an orthorhombic TiIrO₄(010) slab (space group #65) (6.5 Å film) was studied in DFT-PBEsol, where its work function Φ equals 6.03 eV.
Within DFT (LDA), a slab cut parallel to the (001) plane of NiSi (about 8 Å thick, with Ge for the outermost Si) is found to have a work function Φ of 4.76 eV.
A slab cut parallel to the (110) plane of HfZrZn (about 9 Å thick) was studied in RPBE, where its work function Φ equals 3.98 eV.
Within DFT-PBE, the (001) surface of PdP2 (space group C2/c) (12.4 Å film) is found to have a work function Φ of 5.02 eV.
Within PBE+D3(BJ), a 2D sheet of monoclinic Hf₂TaS₅Se (space group #8) (2 layers) (remark: doubtful) is found to have a work function Φ of 5.10 eV.
a tetragonal CoSi₂(110) slab (space group #123) (3.8 Å film) was studied in DFT-PBEsol, where its work function Φ equals 4.91 eV. In experiments on CoSi2 (Fm-3m), the work function is 4.4 eV (approximate mid-value of reported values).
Within DFT-PBE, a hexagonal MoSiC₂(112̄0) slab (space group #186) (4.7 Å film) is found to have a work function Φ of 4.67 eV.
F substituting for S in a sheet of SnSSe (14.3% F) was studied in DFT (LDA) (remark: doubtful), where its work function Φ equals 5.60 eV.
The (100) surface of PtPdGeSi (space group Pmn21) (3.6 Å film) was studied in DFT (LDA), where its work function Φ equals 5.00 eV.
Within DFT-HSE06, the (001) surface of ε-FeSi (space group P213) (8.8 Å film) (remark: doubtful) is found to have a work function Φ of 4.19 eV.
A slab cut parallel to the (100) plane of Pd₂GaSb (about 7 Å thick (on the ordered crystal's own axes)) was studied in DFT-PBEsol, where its work function Φ equals 4.63 eV.
Within DFT-r2SCAN, a neutral Sb vacancy defect (site 1 of 3) in a sheet of Sb₃GaSe₄Te₂ (20-atom cell) (remark: doubtful) is found to have a work function Φ of 5.36 eV.
Within DFT-PBEsol, a B2 W₀.₅Mo₀.₅(110) slab (space group #221) (4.4 Å film) is found to have a work function Φ of 4.60 eV.
A (11-20) film of Si3C (about 8 Å thick, with Ge for the outermost Si) was studied in DFT-PBEsol, where its work function Φ equals 4.46 eV.
an eta2-AlCu(100) slab (8.8 Å film) was studied in DFT-PBEsol, where its work function Φ equals 4.09 eV.
Within PBE+D3(BJ), a 2D sheet of monoclinic TiVSnS₆ (space group #8) (2 layers) (remark: doubtful) is found to have a work function Φ of 5.95 eV.
Within DFT-PBEsol, a tetragonal BaSrRuO₄(100) slab (space group #107) (5.8 Å film) is found to have a work function Φ of 3.19 eV.
Within DFT-PBEsol, a tetragonal SrAl₄(100) slab (space group #139) (8.8 Å film) is found to have a work function Φ of 3.77 eV. As measured, SrAl4 (body-centred tetragonal, I4/mmm) has a work function of 3.05 eV (film, (001) face, UPS secondary electron cutoff).
Within DFT-PBE, an orthorhombic OsB₂(100) slab (8.6 Å film) is found to have a work function Φ of 5.09 eV.
Within DFT-PBE, a rhombohedral CdSnSb₂(112̄0) slab (space group #160) (7.1 Å film) is found to have a work function Φ of 4.74 eV.
Within DFT-PBEsol, a tetragonal PtNi₃Al₄(110) slab (space group #123) (10.2 Å film) is found to have a work function Φ of 4.84 eV.
Within DFT-PBE, a sheet of HfTaS2Te2 is found to have a work function Φ of 4.64 eV.
a cubic Na₂CdSi(110) slab (space group #216) (7.4 Å film) was studied in DFT-r2SCAN, where its work function Φ equals 2.39 eV.
a hexagonal Mg₃Au(0001) slab (space group #194) (12.9 Å film) was studied in DFT (LDA), where its work function Φ equals 3.45 eV.